According to SevenNet-0 (machine-learned potential), hexagonal La2O3 (space group P-3m1) has a volume of 16.6 A^3/atom. Experiment gives La2O3 (Ia-3) a volume of 18.62 Å³/atom (diffraction).